| Formula | Space group | System | experimental value | Theory | Remark | Volume [Å³/atom] |
|---|---|---|---|---|---|---|
| MnFeSe2 | P-4m2 | - | - | LDA | doubtful | 17.1 |
| PbSrZrSnO6 | P4/mmm | - | - | PBEsol | - | 13.8 |
| In2PAs | P3m1 | - | - | PET-MAD-S 1.6 (machine-learned potential) | - | 27.0 |
| MgGeO3 | R32 | at 8 GPa | MgGeO3 (C2/c) at ambient pressure: volume 10.88 Å³/atom (293 K, diffraction) | SevenNet-0+D3(BJ) (machine-learned potential) | - | 9.3 |
| MnCoNi2 | Pmm2 | -4.5% biaxial strain in the (001) plane | - | PBEsol | - | 10.1 |
| IrCoAl2 | Fm-3m | - | - | PBEsol | - | 12.5 |
| AlN | F-43m | +1.5% uniaxial strain along [111] | unstrained AlN (P63mc): volume 10.43 Å³/atom (diffraction) | PET-OMat-S (machine-learned potential) | - | 10.8 |
| Sn3Ge3P8 | R-3m | - | - | PBE | - | 22.2 |
| Pb2CGe | P-4m2 | - | - | PBEsol | - | 24.7 |
| TiWCB | R3m | - | - | PET-MAD-S 1.6 (machine-learned potential) | - | 10.7 |
| zinc-blende SiGe | F-43m | +3.6% biaxial strain in the (110) plane | - | GFN1-xTB (tight binding) | - | 24.4 |
| GeSi2N4 | Pm | +0.5% uniaxial strain along [100] | - | PBE | - | 11.3 |
| Mg2NCl | R-3m | - | - | PET-OMAD-S (machine-learned potential) | - | 13.9 |
| CuZn2O3 | Imm2 | - | - | PBE | - | 12.2 |
| epsilon-TaN | P-62m | - | volume 11.34 Å³/atom (diffraction) | MACE-MPA-0 (machine-learned potential) | - | 11.2 |
| CrW2NbC4 | Pmm2 | - | - | SCAN | - | 10.1 |